Computed values

Crystal	Space group	Case	Functional	Remark	Result	measured
Pb3Sn2O7	No. 139	-	SevenNet-l3i5 (machine-learned potential)	-	volume 15.0 Å³/atom	-
hcp Co	P63/mmc	+3.6% biaxial strain in the (0001) plane	PBEsol	-	lattice constant a 2.543 Å; lattice constant c 3.882 Å; density 9.003 g/cm³; mean distance to the nearest neighbour 2.434 Å; shortest distance from Co to its first shell of neighbours 2.434 Å; longest distance from Co to its first shell of neighbours 2.543 Å	unstrained Co (hcp, P63/mmc): a = 2.51, c = 4.09 Å (298 K), density = 8.85 g/cm³ (298 K)
InGaAs2	No. 156	-	r2SCAN	-	energy of formation -0.39 eV/atom	-
KYIn2As2	No. 25	pressurized to 3 GPa	PBE	-	lattice constant a 3.889 Å; lattice constant b 4.168 Å; lattice constant c 9.831 Å; density 5.288 g/cm³; mean distance to the nearest neighbour 2.816 Å; mean distance from the As site to its first shell of neighbours 3.033 Å	-
InBNSb	No. 160	-	PET-OMat-S (machine-learned potential)	-	volume 17.7 Å³/atom	-
HfPtSSe3	P3m1	-	PBEsol+D3(BJ)-ATM	-	volume 20.6 Å³/atom	-
Cu3VO4	I-42m	at 2 GPa	PBEsol	doubtful: the gap is so narrow that the bands may be crossed or inverted	calculated smallest direct gap 0.181 eV	Cu3VO4 (I-42m): optical gap = 1.17 eV (roughly, at an unstated temperature, by diffuse reflectance, on a powder)
Zr3N2O3	Cmcm	+1% uniaxial strain along [001]	PBE0@PBE	-	calculated band gap 5.03 eV	-